Within r²SCAN+rVV10, ordered Al0.5Ga0.5P (P3m1, No. 156) is found to have a volume of 20.3 Å3/atom.

Within PBE+D3(BJ), SiSSe (P3m1, No. 156) is found to have an incompressibility of 45 GPa.

InGaSeTe (P-6m2, No. 187) (ε_[11-20] = +2.4%, uniaxial) was studied in PBE+D3(BJ), where its c-axis length equals 16.58 Å, its density equals 5.427 g/cm^3, its mean nearest-neighbour distance equals 2.647 Å, its minimum distance from Se to its nearest neighbors equals 2.554 Å, its d_max from Se to its first coordination shell equals 2.581 Å and its average transverse strain equals -0.610 %.

Within PBE+D3(BJ), Ga2AlP3 (P3m1, No. 156) is found to have a calculated Eg of 1.62 eV.

CdHgZnTe3 (Cc, No. 9) was studied in PBE (remark: doubtful: the gap is so narrow that the bands may be inverted), where its electron band mass equals 0.02 mₑ.

Within HSE06+D4, a sheet of Bi2Te3 (isotropic in-plane strain of +0.75%) is found to have a calculated direct gap Eg,dir of 1.762 eV.

Tl2CdSnTe4 (I-42m, No. 121) was studied in PBE, where its electron band mass equals 0.18 mₑ.

Within PBE, K3Ta2NbO9 (P4/mmm, No. 123) (remark: doubtful: it includes the strain energy of another functional's geometry) is found to have a heat of formation of -2.58 eV per atom.

GeTiO3 (P4mm, No. 99) was studied in PBEsol, where its harmonic average of the effective mass of holes over crystal directions equals 0.612 mₑ.

Within SevenNet-l3i5 (machine-learned potential), TiTaNbSi6 (P2, No. 3) (remark: without LO-TO splitting) is found to have a highest Γ-point phonon frequency of 396 1/cm.

β-CoGa (biaxial ε∥ = +2%, (110) plane) was studied in PBE, where its volume equals 12.2 Å3/atom. When unstrained CoGa (Pm-3m) is measured, the volume is 11.92 Å³/atom (diffraction).

Within SevenNet-l3i5 (machine-learned potential), TaSi2C3 (Imm2, No. 44) (remark: without LO-TO splitting) is found to have a highest Γ-point phonon frequency of 717 1/cm.